{"formula": "epsilon-FeSi", "sg": "P213", "case": "-3% uniaxial strain along [111]", "observed": "unstrained FeSi (cubic FeSi (B20), P213): smallest direct gap 0.07 eV (single crystal, 7 K, spectroscopic ellipsometry)", "xc": "HSEsol", "remark": "doubtful: the step to a band edge, which was taken from another method's bands, may not hold here", "calculated minimum direct energy gap [eV]": 1.290}
{"formula": "platinum(IV) selenide", "sg": "P63/mmc", "xc": "PBE+D3(BJ)", "DOS at EF [states/eV per atom]": 0.499, "relative energy (octahedral 1T polymorph taken as zero) [meV atom⁻¹]": 405.9}
{"formula": "Al3 C3 In1", "sg": "P-6m2", "xc": "PW91", "remark": "doubtful: it includes the strain energy of another functional's geometry", "ΔHf [eV atom⁻¹]": 0.28}
{"formula": "B2 PdCu", "sg": "Pm-3m", "xc": "DFT-PBEsol", "Voigt-Reuss-Hill Poisson ratio ν_VRH": 0.370}